DFT results

At the PBE level, LiPbH3 in Pm-3m, cubic (fixed LiBaH3 cell) shows a bulk modulus of 25 GPa. At the PBEsol level, B2 CoFe shows a bulk modulus of 218 GPa. In experiments on it, the bulk modulus is 188 GPa (300 K). At the rVV10 level, W2SeTe3 in P-3m1, trigonal shows a bulk modulus of 43 GPa. According to PBEsol, TaNb3C4 in R-3m, rhombohedral has a bulk modulus of 326 GPa. According to PBE, L12 Fe3Au has a bulk modulus of 139 GPa. According to MACE-MPA-0 (machine-learned potential), MoB2 in P6_3/mmc, hexagonal has a bulk modulus of 196 GPa. Experimentally, MoB2 (R-3m) has a bulk modulus of 314 GPa (powder, synchrotron XRD in diamond anvil cell to 24.1 GPa). At the PBE level, NaAsF4 in R-3m, rhombohedral shows a bulk modulus of 58 GPa. According to PBEsol, Sr2HfSiO6 in Fm-3m, cubic has a bulk modulus of 197 GPa. According to LDA, Zn3HgSTe3 in Pmm2 has a bulk modulus of 58 GPa. At the Stillinger-Weber (force field) level, CdZn3Se2Te2 in Pm, monoclinic shows a bulk modulus of 65 GPa. At the PET-OMat-S (machine-learned potential) level, In4PSb3 in P3m1 shows a bulk modulus of 40 GPa. At the SevenNet-l3i5 (machine-learned potential) level, BaSrHfTiO6 in P4/nmm, tetragonal shows a bulk modulus of 162 GPa. At the PET-OMat-S (machine-learned potential) level, anatase-type ZrO2 in I4_1/amd, tetragonal shows a bulk modulus of 172 GPa. In the lab, ZrO2 (phase not stated) shows a bulk modulus of 212 GPa. According to PBEsol, cubic inverse perovskite Ca3GeO has a bulk modulus of 63 GPa. According to PBEsol, zinc-blende GaBi in F-43m, cubic has a bulk modulus of 42 GPa. According to PET-OMat-S (machine-learned potential), InAl5P6 in Cm, monoclinic has a bulk modulus of 78 GPa. At the PBEsol level, PbSi11 in P3m1, trigonal (fixed GeSi11 cell) shows a bulk modulus of 103 GPa. According to PET-OMat-S (machine-learned potential), Mg2GeSiN4 in Pc, monoclinic has a bulk modulus of 157 GPa. At the PET-OMAD-S (machine-learned potential) level, YSc5N6 in P2/m, monoclinic shows a bulk modulus of 194 GPa. At the LDA level, L12 ScPt3 in Pm-3m shows a bulk modulus of 247 GPa. At the MACE-MPA-0 (machine-learned potential) level, ScCu2PS2 in I4/mmm shows a bulk modulus of 74 GPa. According to PBE, SnGe in F-43m, cubic has a bulk modulus of 44 GPa. At the PET-OMat-S (machine-learned potential) level, AgNiAl2 in R3m, rhombohedral shows a bulk modulus of 104 GPa. According to SevenNet-l3i5 (machine-learned potential), La4FeCo3Si4 in I-42m, tetragonal has a bulk modulus of 44 GPa.